First-principles data

Crystal & Symmetry & System & Theory & Volume [Å³ per atom] & observed \\
\hline
Pt$_7$Cu & Fm-3m & - & r²SCAN & 14.9 & volume = 14.77 Å³/atom (diffraction) \\
zinc-blende ZnS & F-43m & -3% biaxial strain in the (001) plane & GGA-PBEsol & 18.7 & unstrained ZnS (F-43m): volume = 20.51 Å³/atom (diffraction) \\
rocksalt CaS & - & -1.6% biaxial strain in the (111) plane & PET-OMat-S (machine-learned potential) & 22.9 & unstrained CaS (Fm-3m): volume = 23.03 Å³/atom (diffraction) \\
SbGa2AlN4 & P-4m2 & - & GGA-PBE & 13.1 & - \\